First-principles data

PBE gives thortveitite-type magnesium pyroarsenate a lattice constant a of 6.614 Å, a lattice constant b of 8.675 Å, a lattice constant c of 4.842 Å, a density of 3.813 g/cm³, a mean distance to the nearest neighbour of 1.777 Å and a β of the conventional cell of 103.3 °. Experimentally, it has a = 6.567, b = 8.524, c = 4.739 Å (X-ray diffraction, on the paper's own axes) and a density of 4.004 g/cm³ (thortveitite type, X-ray density). HSE06 predicts that the (100) surface plane of SiSn in Pmm2 (slab thickness 14.9 Å, H-passivated) has an ionization energy of 4.82 eV. PBE predicts that the (11-20) surface of ScGaN2 in P3m1 (5.0 Å film) has an electron affinity of 2.54 eV. LDA gives Cu$_2$HfSi$_4$Zr in P4mm (remark: doubtful) a density of states within about 0.4 eV of the Fermi level of 0.347 states/eV per atom. EAM (force field) predicts that the point defect V$_{\mathrm{Au}}$ (q = 0) in gold (Au) (27-atom cell, chemical potentials of the pure elements) has a formation energy of 1.07 eV. Measurements on Au (Fm-3m) find a vacancy formation energy of 1 eV (approximate value). LDA gives the (100) surface plane of CoCuNi in C2/m (film thickness 12.2 Å) a density of states within about 0.2 eV of the Fermi level of 1.186 states/eV per atom, a spin polarisation near the Fermi level of -67.27 % and a largest spin moment on one atom of 1.628 μB. PBEsol gives scandium fluoride (ScF$_3$) in R$\bar{3}$c a highest zone-centre vibration of the computed cell of 634.8 cm⁻¹. r2SCAN gives the point defect Bi$_{\mathrm{Te}}$ (next to 6 Ge) in As$_2$Ge$_2$Te$_5$ in P$\bar{3}$m1 (1 out of 20) (remark: doubtful: it includes the strain energy of another functional's geometry) a substitution energy of 1.06 eV. PET-MAD-S 1.6 (machine-learned potential) predicts that Se$_3$TeZn$_4$ in P$\bar{4}$3m has a formation energy of -0.79 eV/atom. PBE predicts that AlAsGaSb in I2$_1$2$_1$2$_1$ has a density of 4.560 g/cm³, a mean distance to the nearest neighbour of 2.546 Å, a lattice constant a of 5.985 Å, a lattice constant b of 5.990 Å, a lattice constant c of 11.92 Å and a mean distance from Sb to its 4 nearest neighbours of 2.678 Å. revPBE gives the (001) surface plane of scheelite-type yttrium orthovanadate (film thickness 11.3 Å) a computed smallest direct gap of 2.669 eV. Experimentally, bulk YVO4 (zircon, I41/amd) has a band gap of 3.8 eV (single crystal, optical absorption and reflectance). PET-OMAD-S (machine-learned potential) predicts that Al$_3$As$_2$BSb$_2$ in Amm2 has a volume of 23.1 Å³/atom. AM05 gives the (111) surface plane of L12 Ni$_3$Pd (film thickness 4.2 Å) a density of states within about 0.2 eV of the Fermi level of 2.030 states/eV per atom, a spin polarisation near the Fermi level of -81.41 % and a largest spin moment on one atom of 0.740 μB. PET-OMat-S (machine-learned potential) gives the (0001) surface plane of corundum-type vanadium sesquioxide (film thickness 7.2 Å) a surface energy of 1.32 J/m2. PBE+D3(BJ) predicts that the point defect S$_{\mathrm{Se}}$ (q = 0) (site 3 of 3) in GaIn$_3$SSe$_3$ in P3m1 (32-atom cell, chemical potentials of the pure elements) has a formation energy of -0.28 eV. LDA predicts that a nanosheet of Sb$_2$Se$_2$Te in R3m (1L nanosheet) (remark: doubtful) has an ionization energy of 5.01 eV. LDA predicts that the (11$\bar{2}$0) surface plane of Hg$_2$SeTe in P3m1 (film thickness 8.8 Å) has an ionization energy of 5.36 eV. PBEsol predicts that alpha-yttrium trialuminide has a volume of 19.2 Å³/atom. LDA predicts that the point defect Se$_{\mathrm{i}}$ (q = 0) in Mo$_4$S$_6$SeTe in P3m1 (36-atom cell, chemical potentials of the pure elements) (remark: doubtful: it includes the strain energy of another functional's geometry) has a formation energy of 0.95 eV. PBEsol predicts that AlO$_3$Ti in R3c has a formation energy of -2.91 eV/atom. r2SCAN predicts that the point defect V$_{\mathrm{N}}$ (q = 0) in cubic aluminum nitride in F$\bar{4}$3m (supercell of 32 atoms, under aluminum-rich conditions) has a formation energy of 3.41 eV. r2SCAN gives Al$_2$As$_5$B$_3$InSb in Cm a formation energy of -0.01 eV/atom. LDA gives Al$_2$AsP in P$\bar{4}$m2 a volume of 21.1 Å³/atom. PBEsol gives the (10$\bar{1}$0) surface plane of hexagonal GePd$_2$ in P$\bar{6}$2m (film thickness 11.6 Å) a mean distance to the nearest neighbour of 2.481 Å, a distance between the film's outermost nuclei of 9.870 Å and a shortest distance between two atoms of 2.411 Å. PBE predicts that the point defect O$_{\mathrm{N}}$ (site 3 of 4) in In$_3$N$_7$Sc$_4$ in C2/m (1 out of 14) has a lattice constant a of 10.30 Å, a lattice constant b of 4.585 Å, a lattice constant c of 7.292 Å, a mean distance from the doped site to its 6 nearest neighbours of 2.354 Å and a change in volume per atom of 0.132 %. PET-OMat-S (machine-learned potential) predicts that the point defect V$_{\mathrm{Al}}$ (q = 0) (site 2 of 2) in dhcp aluminum in P6$_3$/mmc (36-atom cell, chemical potentials of the pure elements) has a formation energy of 0.55 eV. PBEsol gives Pt substituting for Ir (site 1 of 5) in Ru2Ir5Co5 in P3m1 (20% Pt) a lattice constant a of 2.660 Å, a lattice constant c of 24.88 Å, a mean distance from the doped site to its 12 nearest neighbours of 2.644 Å and a change in volume per atom of 0.925 %. AM05 gives the (001) surface plane of B1 magnesium sulfide (film thickness 7.8 Å) an ionization energy of 5.37 eV. rev-vdW-DF2 predicts that a neutral B vacancy in AlBN2 in Cm (32-atom cell, from the pure elements) has a formation energy of 7.80 eV. PBEsol gives the point defect V$_{\mathrm{S}}$ (q = 0) in a sheet of hafnium disulfide (HfS$_2$) (supercell of 36 atoms, under sulfur-rich conditions) (remark: doubtful) a formation energy of 3.40 eV. r2SCAN predicts that the (100) surface plane of molybdenum diarsenide (MoAs$_2$) in C2/m (film thickness 15.8 Å) has a density of states within about 0.2 eV of the Fermi level of 0.472 states/eV per atom. PBE predicts that Sb substituting for Si in stishovite (SiO2) in P42/mnm (1 in 8) (remark: doubtful) has a substitution energy of 7.44 eV.